First-principles data

## NaCl-type tin monophosphide
DFT (LDA) results
volume per atom: 20.5 A^3/atom

## TbNi5Hg (space group R-3m)
DFT-PBE results
volume per atom: 14.4 A^3/atom

## Pb3Sn3S5Se (space group Cm), under biaxial strain of -4.5% in the (001) plane
DFT-r2SCAN results
volume per atom: 26.0 A^3/atom

## Ta2NbPN2 (space group Pm)
DFT-PBEsol results
volume per atom: 13.1 A^3/atom

## HfCo6Ge6 (space group P6/mmm), uniaxial [1-100] strain of -1.6%
DFT-PBE results
volume per atom: 13.1 A^3/atom

## Pb2ZrGeO6 (space group Amm2), -3.6% biaxial strain in the (100) plane
PET-MAD-S 1.6 (machine-learned potential) results
volume per atom: 13.1 A^3/atom

## BaSrZrSnO6 (space group F-43m), -1.5% uniaxial strain along [001]
rigid-ion Morse (force field) results
volume per atom: 14.0 A^3/atom

## TaNbP2 (space group Imm2), under biaxial strain of +1% in the (001) plane
PET-OMAD-S (machine-learned potential) results
volume per atom: 15.7 A^3/atom

## Hf3InN4 (space group Pm-3m)
DFT-r2SCAN results
volume per atom: 11.9 A^3/atom

## antimony (space group P63/mmc)
PBE+D3(BJ) results
volume per atom: 28.4 A^3/atom
experiment: Sb (R-3m): volume = 30.21 Å³/atom (299 K, diffraction)

## Ba3Ti2ZrO9 (space group Cmmm)
RPBE results
volume per atom: 14.1 A^3/atom

## Cs2NaSbCl6 (space group P4/mmm), P4/mmm ordering, 33% unlike pairs
PET-MAD-S 1.6 (machine-learned potential) results
volume per atom: 31.7 A^3/atom